At the PBE+D3(BJ) level, diaspore (HAlO<sub>2</sub>) shows a bulk modulus B of 156 GPa. In the lab, HAlO2 (Pnma) shows a bulk modulus of 145.3 GPa (ultrasonics by Haussühl). According to DFT (r2SCAN), ZrTl [P4/nmm] (on the lattice of ZrAg) has a DOS within ~0.2 eV of E<sub>F</sub> of 1.101 states/eV per atom and an average electron speed at the Fermi level of 3.165 10⁵ m/s. According to SevenNet-0 (machine-learned potential), CuInF<sub>4</sub> [Cmmm] (shear strain of +3.6% between the [010] and [100] directions) has a strain energy per atom of 0.128 meV atom⁻¹ and a τ<sub>shear</sub> of 0.153 GPa. According to DFT (PBE), PbNiSn [I4<sub>1</sub>/acd] has a mean atomic volume of 21.7 Å³/atom. According to SevenNet-l3i5 (machine-learned potential), OsRh<sub>3</sub>B<sub>8</sub> [Amm2] has a bulk modulus B of 283 GPa. According to DFT (r2SCAN), VTa2NbN4 [P3m1] (at 3 GPa) has an a of 3.103 Å, a c-axis length of 11.74 Å, a ρ of 9.527 g/cc, a mean nearest-neighbour distance of 1.929 Å, a shortest Nb–neighbor distance in the first coordination shell of 1.977 Å and a longest Nb–X distance (X = first-shell neighbor) of 2.111 Å. At the SevenNet-0 (machine-learned potential) level, PbSc2HfO6 [P4/mmm] shows a mean atomic volume of 12.9 Å³/atom. According to DFT (PBE), Hf<sub>2</sub>Ti<sub>2</sub>Mn<sub>5</sub>Ni<sub>3</sub> [P6<sub>3</sub>/mmc] has a mean atomic volume of 13.3 Å³/atom. According to Stillinger-Weber (force field), HgZn<sub>4</sub>Se<sub>4</sub>Te [Imm2] ((001) plane strained biaxially by +2.4%) has a strain energy per atom of 8.640 meV atom⁻¹ and an average of the two in-plane principal stresses (tension taken as positive) of 2.221 GPa. According to PET-OMat-S+D3(BJ) (machine-learned potential), β-InSe [P63/mmc] has a Voigt–Reuss–Hill shear modulus of 14.27 GPa, a Young's modulus E in the Hill approximation of 36.55 GPa, a single-crystal elastic constant C11 of 61.26 GPa, a single-crystal elastic constant C12 of 22.18 GPa, a single-crystal elastic constant C13 of 13.06 GPa and a single-crystal elastic constant C33 of 39.61 GPa. According to DFT (PBEsol), BaSrZr2O6 [Pmm2] (remark: doubtful) has a hole effective mass m<sub>h</sub>* harmonically averaged over directions of 1.410 m0. At the DFT (PBE) level, ReMoO5 [Cc] shows a mean atomic volume of 11.8 Å³/atom. According to DFT (PBEsol), LaIn6 [P4/nbm] (+3% uniaxial strain along [100]) (remark: doubtful) has a strain energy per atom of 5.800 meV atom⁻¹. According to DFT (PBE), Li2AgF4 [Cmmm] has a mean atomic volume of 12.7 Å³/atom. At the r²SCAN+rVV10 level, Ni<sub>3</sub>Ru<sub>4</sub> [C2/m] shows a DOS within ~0.2 eV of E<sub>F</sub> of 1.064 states/eV per atom. At the DFT-LDA level, Zr2Sn3S5Se5 [P3m1] shows a hole effective mass m<sub>h</sub>* harmonically averaged over directions of 0.670 m0.